Calculated properties

formula	space group	experimental value	method	V/N [Å³ per atom]
rhombohedral Mn₂NiPtSb₂	R3m, no. 160	-	r2SCAN	18.5
trigonal Tl₂TcCl₆	P3̄m1, no. 164	-	r²SCAN+rVV10	25.5
Sr2La3CuFe4O15	R-3m	-	r²SCAN+U	11.7
triclinic C₁₀H₈N₂O₄S	P1̄, no. 2	-	r²SCAN+rVV10	10.0
orthorhombic ScNbCo₂Sb₂	Pmn2₁, no. 31	-	r2SCAN	17.8
C14H14N8NiO2	P21/c	-	r²SCAN+rVV10	9.4
orthorhombic Sc₇GeS₅	Cmcm, no. 63	-	r2SCAN	18.6
trigonal Rb₃Ca₂CdF₉	P3̄m1, no. 164	-	r2SCAN	17.5
NaTa2Te4	C2/m	-	r²SCAN+rVV10	26.8
Fr2SiTe3	C2/m	-	r²SCAN+rVV10	45.2
orthorhombic LaScTe₃	Pnma, no. 62	-	r²SCAN+rVV10	30.2
triclinic ordered K₀.₅Na₀.₅B₆H₆	P1, no. 1	-	r2SCAN	10.1
tetragonal Sr₂Rh₃ZnGa₄	P4̄m2, no. 115	-	r2SCAN	19.3
orthorhombic La₃Mg₄Ge₄	Immm, no. 71	-	r2SCAN	23.9
tetragonal YbGa₅	I4/mmm, no. 139	-	r2SCAN	19.4
rhombohedral Rb₄CaPu₃O₈	R3̄m, no. 166	-	r2SCAN	18.0
rhombohedral YInS₂	R3m, no. 160	-	r²SCAN+rVV10	25.5
monoclinic NaAuP₂	C2/c, no. 15	-	r2SCAN	20.3
orthorhombic Ca₃La₃Ni₄	Amm2, no. 38	-	r2SCAN	24.9
Rb2CoCl4	Pnma	volume 30.68 Å³/atom (diffraction)	r²SCAN+U+rVV10	29.3
triclinic C₁₀H₈ClNO	P1̄, no. 2	volume 9.86 Å³/atom (100 K, diffraction)	r²SCAN+rVV10	9.5
cubic K₄AgNp₃O₁₂	Im3̄m, no. 229	-	r2SCAN	15.8
orthorhombic HgAuUTe₃	Cmcm, no. 63	-	r²SCAN+rVV10	29.0
tetragonal Mg₃Ag₂In	P4/mmm, no. 123	-	r2SCAN	19.5